Calculated properties

Task: estimate the DFT (PBEsol) result for Pd2Si [Fm-3m].
Answer: a-axis length 5.660 angstrom, calculated density 8.826 g cm⁻³, mean NN distance 2.451 angstrom, d_min(Pd–first shell) 2.451 angstrom and first-shell Pd bond distance (max.) 2.451 angstrom
Experimentally, Pd2Si (hexagonal, large cell, P-62m) has a density of 9.46 g/cm³.

Task: estimate the DFT (PBEsol) result for Nb2CN [P3m1, #156].
Answer: a-axis length 3.257 angstrom, c 5.815 angstrom, calculated density 6.583 g cm⁻³ and mean NN distance 2.019 angstrom

Task: estimate the DFT (PBEsol) result for Cs2LiScCl6 [Fm-3m, #225] (external pressure of 4 GPa).
Answer: a-axis length 9.763 angstrom, calculated density 3.786 g cm⁻³, mean NN distance 2.640 angstrom and ⟨d_NN⟩ (Sc site, 6-fold coordination) 2.435 angstrom

Q: What does DFT (PBEsol) give for HfSn3O8 [Fmm2, #42] (external pressure of 3 GPa)?
A: The a-axis length is 6.342 angstrom, the b is 14.68 angstrom, the c is 14.58 angstrom, the calculated density is 3.243 g cm⁻³ and the mean NN distance is 1.903 angstrom.

Q: What does rev-vdW-DF2 give for FeWS3Se [P3m1]?
A: The a-axis length is 3.223 angstrom, the c is 11.74 angstrom, the calculated density is 6.523 g cm⁻³, the mean NN distance is 2.371 angstrom, the d_min(Fe–first shell) is 2.272 angstrom and the first-shell Fe bond distance (max.) is 2.272 angstrom.

Q: What does DFT (PBE) give for Y2ZnSe4 spinel?
A: The a-axis length is 11.53 angstrom, the calculated density is 4.844 g cm⁻³ and the mean NN distance is 2.626 angstrom.

Task: estimate the DFT (PBE) result for Ta3SbO10 [Pm, #6].
Answer: a-axis length 3.882 angstrom, b 3.877 angstrom, c 13.15 angstrom, calculated density 6.921 g cm⁻³, mean NN distance 1.943 angstrom and lattice angle β of the conventional cell 90.72 degrees

Q: What does DFT (PBEsol) give for CuZr [Cm] (+2.4% uniaxial strain along [100])?
A: The a-axis length is 6.583 angstrom, the b is 8.116 angstrom, the c is 5.234 angstrom, the calculated density is 7.573 g cm⁻³, the mean NN distance is 2.604 angstrom and the d_min(Zr–first shell) is 2.660 angstrom.
Experiment gives unstrained CuZr (amorphous) a density of 7.3 g/cm³ (melt-spun metallic glass ribbon).

Q: What does DFT (PBE) give for K3GaSe3 [P2_1/c, #14] ((010) in-plane biaxial strain of -1.5%)?
A: The a-axis length is 8.070 angstrom, the b is 13.61 angstrom, the c is 10.40 angstrom, the calculated density is 3.117 g cm⁻³, the mean NN distance is 2.796 angstrom and the d_min(K–first shell) is 3.233 angstrom.

Q: What does DFT (PBEsol) give for PtCd2Zn [P4/mmm, #123]?
A: The a-axis length is 3.479 angstrom, the c is 5.660 angstrom, the calculated density is 11.76 g cm⁻³, the mean NN distance is 2.818 angstrom, the d_min(Pt–first shell) is 2.830 angstrom and the first-shell Pt bond distance (max.) is 2.832 angstrom.

Q: What does DFT (PBEsol) give for CrTiCN [Cm, #8] ((001) in-plane biaxial strain of +3%)?
A: The a-axis length is 5.213 angstrom, the b is 3.080 angstrom, the c is 4.986 angstrom, the calculated density is 5.588 g cm⁻³, the mean NN distance is 2.086 angstrom and the d_min(Cr–first shell) is 2.060 angstrom.

Task: estimate the DFT (PBEsol) result for Hf4AgZnAl6 [C2/m].
Answer: a-axis length 8.957 angstrom, b 5.272 angstrom, c 9.137 angstrom, calculated density 8.584 g cm⁻³, mean NN distance 2.744 angstrom and lattice angle β of the conventional cell 109.8 degrees

Task: estimate the DFT (PBEsol) result for CaPd5 [P6/mmm, #191] ((0001) in-plane biaxial strain of +0.8%).
Answer: a-axis length 5.299 angstrom, c 4.360 angstrom, calculated density 8.961 g cm⁻³, mean NN distance 2.722 angstrom, d_min(Ca–first shell) 3.060 angstrom and first-shell Ca bond distance (max.) 3.431 angstrom
In experiments on unstrained CaPd5 (P6/mmm), a = 5.147, c = 4.224 Å (diffraction).

Q: What does DFT (PBEsol) give for NiCuAl5 [R3m]?
A: The a-axis length is 2.774 angstrom, the c is 44.77 angstrom, the calculated density is 4.294 g cm⁻³ and the mean NN distance is 2.582 angstrom.

Task: estimate the DFT (PBEsol) result for SrCaCu2O4 [P4/mmm] (+0.5% biaxial strain in the (001) plane).
Answer: a-axis length 3.873 angstrom, c 6.546 angstrom, calculated density 5.390 g cm⁻³, mean NN distance 2.087 angstrom, d_min(Ca–first shell) 2.479 angstrom and first-shell Ca bond distance (max.) 2.479 angstrom

Task: estimate the DFT (PBE) result for a sheet of VSnSe4.
Answer: a-axis length 3.556 angstrom, b 6.662 angstrom, mean NN distance 2.561 angstrom and vertical height h between the lowest and highest atoms 3.142 angstrom